DFT results

- orthorhombic Sc-Ir-Pt compound Sc6Ir5Pt in Cmmm: r²SCAN+D3(BJ)+SOC density of states within about 0.4 eV of the Fermi level 0.318 states/eV per atom
- monoclinic V2CdBr6 (vanadium cadmium bromide) in C2/m, sheet, 1L: rVV10 (remark: not the ground state) largest spin moment on one atom 2.655 μB
- orthorhombic KTlSe3 (potassium thallium selenide) in Cmc21: PBEsol lowest optical phonon at the zone centre (negative if imaginary) 26.83 cm⁻¹
- F7FeNa2Ni weberite, gallium atom occupying a nickel lattice site, on 1 of 4 sublattice sites: HSE06 (remark: not the ground state) theoretical widest gap near the Fermi level 3.027 eV, theoretical gap between filled and empty levels 0.000 eV, net spin moment of the cell 25 μB, largest spin moment on one atom 4.130 μB
- Nb2W2Mo in Fmm2, (010) surface, 9.0 Å film: rev-vdW-DF2 density of states within about 0.2 eV of the Fermi level 0.810 states/eV per atom
- cubic perovskite SrFeO3 in Pm-3m: PBEsol largest spin moment on one atom 2.547 μB; vs lab value: ordered moment 2.96 μB (cubic perovskite, single crystal, for Fe, 2 K, single-crystal neutron diffraction)
- ZrNb2MoN4 in P3m1, (11-20) surface, 6.0 Å film: LDA density of states within about 0.2 eV of the Fermi level 0.602 states/eV per atom
- tetragonal V-Mo compound V3Mo4(100) slab in I4/mmm, 7.6 Å thick film: LDA work function 4.28 eV